Computed values

DFT-PBEsol run on Ca1 Cu1 Ge2 Pd1 [#119] finished: theoretical band gap = 0.00 eV
DFT-PBEsol run on Pb4 Se1 Sn1 Te4 [#12], -1% uniaxial strain along [001] finished: theoretical band gap = 0.27 eV
hybrid DFT (HSE06) run on CuAgIn2Se2Te2 [P1], +1.5% shear strain between [010] and [100] finished: theoretical band gap = 0.89 eV
hybrid DFT (HSE06) run on FrAgCu2Se2 [C2/m], +2% biaxial strain in the (010) plane, other dimensions held finished: theoretical band gap = 2.62 eV
HSE06+D3(BJ) run on alpha-MgCl2 [R-3m] finished: theoretical band gap = 7.03 eV; vs measured: band gap = 7.5 eV (estimated from Cl K X-ray emission and absorption spectra)
GW (G0W0@HSE06) run on tetragonal lead titanate [#99], +2% biaxial strain in the (110) plane finished: theoretical band gap = 3.92 eV
hybrid DFT (HSE06) run on Ag1 Cd1 Cu1 Ge1 S4 [#82], on the lattice of AgCuCdSiS4 finished: theoretical band gap = 1.61 eV
r2SCAN+SOC run on Al1 O6 Sb2 Sc1 [#160] finished: theoretical band gap = 3.69 eV
HSE12s run on Mg5 Y1 [#65], +3.6% shear strain between [001] and [100] finished: theoretical band gap = 0.00 eV
hybrid DFT (HSE06) run on Ag1 Ba2 Br6 Na1 [#146], at 2 GPa finished: theoretical band gap = 4.20 eV
PBEsol+DMFT run on Ge1 Ni2 Sb1 [#187] finished: theoretical band gap = 0.00 eV
hybrid DFT (HSE06) run on Ag1 K1 S4 Zn3 [#8] finished: theoretical band gap = 2.21 eV
DFT-PBEsol run on Ti2Ge5C7 [R3m], -2.4% biaxial strain in the (0001) plane finished: theoretical band gap = 0.56 eV
HSE06+D3(BJ) run on zirconium triselenide (ZrSe3) [#11], -1% uniaxial strain along [010] finished: theoretical band gap = 0.57 eV; vs measured: unstrained ZrSe3 (ZrSe3 type, P21/m): optical gap = 1.25 eV
hybrid DFT (HSE06) run on Cu1 Hf1 Ti1 Zn1 [#99] finished: theoretical band gap = 0.00 eV
DFT-PBEsol run on Cu1 Mg1 Ni1 Ti1 [#216] finished: theoretical band gap = 0.00 eV
hybrid DFT (HSE06) run on La1 O6 Pb1 Sb1 [#149] finished: theoretical band gap = 3.71 eV
DFT-PBEsol run on Al2 In1 N1 P2 [#156] finished: theoretical band gap = 0.00 eV
DFT-PBEsol run on Al4 As3 Ga1 N2 [#119] finished: theoretical band gap = 0.00 eV
hybrid DFT (HSE06) run on In1 N3 Sc2 [#71], +3% uniaxial strain along [100], other dimensions held finished: theoretical band gap = 2.25 eV
hybrid DFT (HSE06) run on C1 Sn1 Y1 Zr1 [#186] finished: theoretical band gap = 0.00 eV
DFT (LDA) run on Ga2 Mg1 N4 Si1 [#121] finished: theoretical band gap = 2.90 eV
hybrid DFT (HSE06) run on Nb1 Pd6 Sb1 [#123] finished: theoretical band gap = 0.00 eV
rVV10 run on F1 Ga1 S1 [#160], at 8 GPa finished: theoretical band gap = 3.01 eV
hybrid DFT (HSE06) run on C1 Ge3 Pb1 Si3 [#38], on the lattice of SnSi3CGe3 finished: theoretical band gap = 0.00 eV
HSE03 run on As2 B1 Ga1 [#156], -1.2% biaxial strain in the (0001) plane finished: theoretical band gap = 0.50 eV
hybrid DFT (HSE06) run on Be4 Ga1 Ir1 [#216] finished: theoretical band gap = 0.72 eV
hybrid DFT (HSE06) run on Pt5 Y1 [#216] finished: theoretical band gap = 0.00 eV
DFT (r2SCAN) run on Ca1 H4 K1 Rb1 [#107] finished: theoretical band gap = 3.84 eV
hybrid DFT (HSE06) run on Cd1 Ti2 [#139], on the lattice of Ti2Zn finished: theoretical band gap = 0.00 eV
LDA (VWN) run on La1 Li1 S1 Se2 Sr1 [#63] finished: theoretical band gap = 1.75 eV
HISS run on In1 Sb2 Sn1 [#166] finished: theoretical band gap = 0.00 eV